Task: estimate the PBE result for C12HgLi [P6/mmm, hexagonal] (remark: doubtful: it relaxed to a cell whose proportions differ from the given one's by over 8%).
Answer: atomic volume 13.3 Å^3/atom

Q: What does PBE give for InPPt5 [P4/mmm, tetragonal]?
A: The atomic volume is 16.1 Å^3/atom.

Experimentally, Pd (Fm-3m) has a volume of 14.71 Å³/atom (diffraction).
Q: What does r2SCAN give for Pd [Fm-3m, cubic]?
A: The atomic volume is 15.0 Å^3/atom.

When unstrained TeZn (F-43m) is measured, the volume is 28.08 Å³/atom (diffraction).
Task: estimate the bond-order (force field) result for TeZn [P6422, hexagonal] (ε_biax = +0.75% in the (0001) plane) (remark: doubtful: it relaxed to a cell whose proportions differ from the given one's by over 8%).
Answer: atomic volume 24.8 Å^3/atom

Experimentally, YTaO4 (P2/c) has a volume of 12.21 Å³/atom (diffraction).
Task: estimate the MACE-MPA-0+D3(BJ) (machine-learned potential) result for M'-YTaO4 [P2/c].
Answer: atomic volume 12.4 Å^3/atom

In experiments on unstrained MgO (Fm-3m), the volume is 9.35 Å³/atom (300 K, diffraction).
Task: estimate the PBE result for MgO [Fm-3m] (-0.8% biaxial strain in the (111) plane).
Answer: atomic volume 9.4 Å^3/atom

Task: estimate the LDA result for MoSe2Te2Zr [Pm, monoclinic].
Answer: atomic volume 23.5 Å^3/atom

Measurements on NiZn (Pm-3m) find a volume of 12.30 Å³/atom (diffraction).
Task: estimate the LDA result for NiZn [P-6m2, hexagonal].
Answer: atomic volume 11.3 Å^3/atom

Q: What does LDA give for Li2Nb3S6Te [Amm2, orthorhombic]?
A: The atomic volume is 18.9 Å^3/atom.

Task: estimate the TPSS result for O4TiZr [P-4m2, tetragonal] (under 5 GPa).
Answer: atomic volume 10.3 Å^3/atom

Q: What does rev-vdW-DF2 give for Mo3Te8W [Imm2, orthorhombic]?
A: The atomic volume is 25.4 Å^3/atom.

Q: What does PET-OMat-S (machine-learned potential) give for Bi3Rb5Sr2 [I4/mmm, tetragonal]?
A: The atomic volume is 49.4 Å^3/atom.

Q: What does PBE give for AlLa2O6Sc [P4/mmm, tetragonal] (under 1.5 GPa)?
A: The atomic volume is 12.2 Å^3/atom.

Q: What does MACE-MPA-0 (machine-learned potential) give for MnW4 [R-3m, rhombohedral] (under 4.5 GPa)?
A: The atomic volume is 15.2 Å^3/atom.

Q: What does revPBE give for Ga4La2NiPd [Amm2, orthorhombic] (uniaxial strain ε = -1% along [010])?
A: The atomic volume is 21.4 Å^3/atom.

Task: estimate the MACE-MPA-0 (machine-learned potential) result for BaO6Pb2Sr [P4/mmm, tetragonal].
Answer: atomic volume 16.1 Å^3/atom

Q: What does PBE give for AuCsF2 [R-3m, rhombohedral]?
A: The atomic volume is 21.0 Å^3/atom.

Task: estimate the PBE result for Fe3NiPdPt [Amm2, orthorhombic] (uniaxial strain ε = -1.6% along [100]).
Answer: atomic volume 13.0 Å^3/atom

Task: estimate the PBEsol result for Ni2Cu3 [C2/m].
Answer: atomic volume 11.0 Å^3/atom

Q: What does PBEsol give for MnScVZr [Pmmm, orthorhombic] (remark: not the ground state)?
A: The atomic volume is 16.9 Å^3/atom.

In experiments on GeN2Zn (Pna21), the volume is 11.40 Å³/atom (diffraction).
Q: What does PBE give for β-NaFeO2-type GeN2Zn?
A: The atomic volume is 11.7 Å^3/atom.

Experiment gives InSb (F-43m) a volume of 33.85 Å³/atom (diffraction).
Task: estimate the PBEsol result for wurtzite InSb [P63mc].
Answer: atomic volume 34.6 Å^3/atom

Q: What does PET-OMat-S+D3(BJ) (machine-learned potential) give for InN3Sc2 [P-3m1, trigonal]?
A: The atomic volume is 11.7 Å^3/atom.

In experiments on Bi2O2Se (I4/mmm), the volume is 18.49 Å³/atom (diffraction).
Q: What does PBE give for Bi2O2Se [I4/mmm, tetragonal]?
A: The atomic volume is 19.5 Å^3/atom.

Task: estimate the PBE result for AsHf [Fm-3m, cubic].
Answer: atomic volume 20.0 Å^3/atom

In experiments on unstrained LaNbO4 (C2/c), the volume is 13.85 Å³/atom (diffraction).
Q: What does CHGNet 0.3.0 (machine-learned potential) give for fergusonite LaNbO4 [C2/c, monoclinic] (ε_biax = +3% in the (001) plane)?
A: The atomic volume is 14.6 Å^3/atom.

Q: What does EAM (force field) give for FeCoNi [I4mm]?
A: The atomic volume is 11.2 Å^3/atom.

Q: What does PBE give for MnCoAlSi [F-43m] (-0.75% uniaxial strain along [111])?
A: The atomic volume is 11.2 Å^3/atom.

Q: What does PET-OMat-S (machine-learned potential) give for CoRu3Si10Ti [R3m, rhombohedral]?
A: The atomic volume is 15.0 Å^3/atom.

Q: What does PBE give for C6Hf3NbTa2 [C2/m, monoclinic]?
A: The atomic volume is 11.8 Å^3/atom.

Task: estimate the PBE result for Co8GeSi3 [Pm, monoclinic].
Answer: atomic volume 10.9 Å^3/atom

Task: estimate the PET-OMat-S (machine-learned potential) result for Pb3Sr4 [I-43d, cubic].
Answer: atomic volume 38.4 Å^3/atom